Computed values

## KReN2 (P63/mmc)
r2SCAN results
formation energy: -0.31 eV/atom

## In2Te3 (Imm2)
r2SCAN+rVV10 results
mass per unit volume: 5.64 g/cm^3
energy relative to competing phases: 2 meV per atom
E<sub>coh</sub>: 2.97 eV/atom
expt.: In2Te3 (F-43m): density 5.75 g/cm³, cohesive energy 2.72 eV per atom (heats of formation)

## K2SnCl6 (P21/c)
HSE06 results
calculated band gap: 4.13 eV

## PdPrP (P6<sub>3</sub>/mmc)
r2SCAN results
formation energy: -1.38 eV/atom

## delafossite RhPdO<sub>2</sub>
phonons alone in r2SCAN, at 300 K results
electron mean free path λ (300 K): 19.4 nm

## NbO<sub>2</sub>Br (Pnma)
r2SCAN+rVV10 results
maximum eigenvalue of the hole effective-mass tensor: 5.35 m_0
splitting between the top two valence bands at the VBM: 0.12 eV
smallest splitting between the lowest and next conduction bands near the conduction band minimum: 0.00 eV
smallest separation ΔE<sub>min</sub> to the next band for near-edge hole states: 0.00 eV
minimum in-plane m<sub>e</sub>*: 0.42 m_0
conduction-band effective mass ratio in the layer plane (heaviest to lightest direction): 1.6

## monoclinic LuCO3(OH) (C2/m)
r2SCAN+D4 results
average volume per atom: 13.6 A^3/atom

## Sn<sub>2</sub>CuLi (P4/mmm)
PBEsol results
mass per unit volume: 6.62 g/cm^3
density of states at the Fermi level: 0.33 per eV per atom

## BiSeI (C2/m)
HSE06 results
calculated min. direct gap: 2.01 eV
expt.: BiSeI (Pnma): smallest direct gap 1.39 eV (film, room-temperature photoluminescence peak)

## AlPtSi (F-43m)
r2SCAN results
spectral width of the transparent region above the lowest plasmon frequency: 0.00 eV
photon-energy span of the hyperbolic band: 0.00 eV
chroma √(a*² + b*²): 43
color coordinate L*: 70
a* (+ red, − green): 33
b*: 27

## LaN (P4/nmm)
vdW-DF-cx results
mass per unit volume: 6.99 g/cm^3
energy relative to competing phases: -159 meV per atom
density of states at the Fermi level: 0.04 per eV per atom
expt.: LaN (Fm-3m): density 6.813 g/cm³ (X-ray)

## CaKI<sub>3</sub> (Pnma)
r2SCAN+rVV10 results
conduction-band density of states effective mass: 3.61 m_0
electron effective mass in the lightest direction: 1.24 m_0
largest principal value of the conduction-band effective mass tensor: 2.30 m_0
splitting between the lowest and next conduction bands at the conduction band minimum: 0.01 eV
valence-band DOS effective mass: 2.39 m_0
smallest principal effective mass of holes: 1.42 m_0

## Sr3Sc2O5I2 (Cmmm)
r2SCAN+rVV10, averaged at 300 K results
average effective mass of holes: 1.17 m_0

## Cs<sub>2</sub>SBr<sub>4</sub> (P4/mmm)
r2SCAN+rVV10 with independent particles and HSE06's gap, at 589 nm results
refractive-index anisotropy Δn at 589 nm (when below the direct energy gap): 0.599
refractive index at 589 nm (for photon energies below the direct gap): 2.05

## Fe<sub>2</sub>BaAs<sub>2</sub> (I4/mmm)
r2SCAN results
formation energy: -0.68 eV/atom

## Cs2H(SH) (I4/m)
HSE06 results
calculated band gap: 4.03 eV

## Ta2BC (Cmcm)
r2SCAN results
average volume per atom: 11.3 A^3/atom

## Au<sub>3</sub>Ag<sub>5</sub>S<sub>4</sub> (R-3m), gap: HSE06, wavelength: 800, thickness: 500
r2SCAN with independent particles and HSE06's gap, at long wavelengths results
independent-particle refractive index in the long-wavelength limit: 2.93
IPA birefringence Δn(0) in the static limit: 0.014

## Au<sub>2</sub>CdSe<sub>4</sub> (P-4)
HSE06 results
calculated band gap: 1.26 eV

## rhombohedral SbSiTe3 (R-3)
r2SCAN+D4 with independent particles and r2SCAN+D4's gap, where absorption reaches 1 per μm results
absorption onset (α = 1 μm⁻¹): 1.06 eV

## Ru<sub>3</sub>Ti<sub>2</sub>Hf (P4/mmm)
r2SCAN results
total magnetic moment per atom: 0.00 μB per atom

## CoZnLa<sub>2</sub>O<sub>6</sub> (R-3)
r2SCAN+U results
mass per unit volume: 7.13 g/cm^3
energy relative to competing phases: -4 meV per atom

## GeSiAsH (Pnma)
r2SCAN+D4 results
total magnetic moment per atom: 0.00 μB per atom

## AlHgLi<sub>2</sub> (F-43m)
PBEsol results
300 K nanowire resistivity for a square cross section 8 nm on a side: 19.9 μΩ·cm

## Cu<sub>4</sub>Li<sub>2</sub>Na<sub>2</sub>S<sub>5</sub> (R-3m)
r2SCAN results
lowest plasma energy ħω_p over all polarisations: 0.54 eV
solar-weighted absorptance of a planar surface: 64 %
intermediate-to-maximum principal plasma frequency ratio: 1

## SrTl<sub>4</sub>S<sub>3</sub> (I4/mcm)
r2SCAN results
total magnetic moment per atom: 0.00 μB per atom

## zinc blende MgTe
r2SCAN results
mass per unit volume: 3.73 g/cm^3
E<sub>coh</sub>: 3.05 eV/atom
expt.: MgTe (phase not stated): cohesive energy 2.86 eV per atom (heats of formation); MgTe (wurtzite, P63mc): density 3.86 g/cm³ (calculated density)

## HP3-SiS<sub>2</sub>, start: r²SCAN
G0W0@r2SCAN results
lowest direct QP gap from one-shot GW starting from r2SCAN: 4.58 eV
r2SCAN-based G0W0 direct–fundamental gap difference: 0.09 eV

## TaNa<sub>5</sub>O<sub>5</sub> (C2/c)
r2SCAN results
remark: without LO-TO splitting
maximum zone-center phonon frequency (no LO-TO splitting): 765 cm⁻¹

## CsClF (I4/mmm), gap: HSE06
the Bethe-Salpeter equation (on r2SCAN's bands) results
S<sub>1</sub> exciton binding energy (BSE): 3.132 eV
energy of the first bright exciton relative to the lowest singlet exciton: 1776 meV
singlet–triplet energy gap ΔE<sub>ST</sub>: 776.5 meV

## Ti<sub>4</sub>C<sub>3</sub>N (Cmmm)
r2SCAN results
mass per unit volume: 5.04 g/cm^3
energy relative to competing phases: 0 meV per atom
E<sub>coh</sub>: 7.05 eV/atom
density of states at the Fermi level: 0.21 per eV per atom

## PdSeCl (P4<sub>2</sub>/mmc)
r2SCAN+rVV10 results
charge-current spin polarization P<sub>j</sub> (majority spin positive): 0.0 %
rms group velocity of electrons at the Fermi energy: 8.53 10⁵ m/s
lowest plasma frequency ω<sub>p</sub> along any direction: 1.02 eV
ρλ: 21.9 10⁻¹⁶ Ω m²
ρ × λ (best axis): 7.9 10⁻¹⁶ Ω m²
(ρλ)_max (worst axis): 188.0 10⁻¹⁶ Ω m²